{"compound": "rhombohedral BaCa2Mg2In2", "space_group": "R-3m", "method": "r2SCAN meta-GGA", "volume [Å3/atom]": 33.2}
{"compound": "tetragonal ScFe4Al8", "space_group": "I4/mmm", "method": "HSE06 hybrid DFT", "electronic DOS in a window of about ±0.4 eV centered on the Fermi energy [states/eV per atom]": 0.335, "spin polarization around the Fermi energy [%]": -27.18, "highest spin moment of any atom [μ_B]": 2.564, "experiment": "ordered moment 1.19 μB (single crystal, for Fe, 8 K, single-crystal neutron diffraction)"}
{"compound": "InGaN2", "space_group": "Cc", "system": "Cd substituting for In (site 1 of 2), 1 in 12", "method": "HSE06 hybrid DFT", "remark": "doubtful", "total spin magnetic moment of the cell [μ_B]": 1}
{"compound": "cubic Nb3Ir", "space_group": "Pm-3n", "system": "Pd_Nb, 1 in 24", "method": "r2SCAN meta-GGA", "electronic DOS in a window of about ±0.4 eV centered on the Fermi energy [states/eV per atom]": 0.697}
{"compound": "monoclinic Y4Co4Ga", "space_group": "C2/m", "system": "neutral V_Co (10-fold site), 27-atom cell", "method": "GGA-PBEsol", "average nearest-neighbor outward relaxation at the defect site [angstrom]": 0.039, "displacement d_max of the most displaced host atom [angstrom]": 0.199}
{"compound": "orthorhombic SrCaRhAgN", "space_group": "Pmmm", "method": "MACE-MPA-0 (machine-learned potential)", "volume [Å3/atom]": 21.2}
{"compound": "rhombohedral ordered ZnGa1.5Al0.5O4", "space_group": "R-3m", "system": "neutral V_Zn, 28-atom cell", "method": "r2SCAN meta-GGA", "average nearest-neighbor outward relaxation at the defect site [angstrom]": 0.095, "displacement d_max of the most displaced host atom [angstrom]": 0.117}
{"compound": "(11-20)-oriented rhombohedral CoPt2Ni surface", "space_group": "R-3m", "system": "8.0 Å film", "method": "HISS", "electronic DOS in a window of about ±0.2 eV centered on the Fermi energy [states/eV per atom]": 0.238, "spin polarization around the Fermi energy [%]": -31.56, "highest spin moment of any atom [μ_B]": 2.458}
{"compound": "(11-20)-oriented trigonal ordered In0.5Ga0.5P surface", "space_group": "P3m1", "system": "4.0 Å film", "method": "HSE06@PBE", "calculated lowest direct band-gap energy E_dir [eV]": 2.705, "experiment": "bulk In0.5Ga0.5P (alloy, F-43m): band gap 1.9 eV (295 K)"}
{"compound": "monoclinic ordered K0.5Na0.5Li2AgI4", "space_group": "Cm", "method": "HSE06 hybrid DFT", "longitudinal wave velocity of the polycrystalline aggregate [km s⁻¹]": 2.297, "shear sound speed (polycrystalline) [km s⁻¹]": 0.954, "Debye temperature from elastic wave velocities [K]": 95.65}
{"compound": "triclinic Cs2H2SSe", "space_group": "P-1", "method": "MS-B86bl", "calculated energy band gap [eV]": 3.53}
{"compound": "tetragonal CdAs2", "space_group": "I4122", "system": "Zn_Cd, 1 in 8", "method": "GGA-PBEsol", "energy of substitution [eV]": 0.01}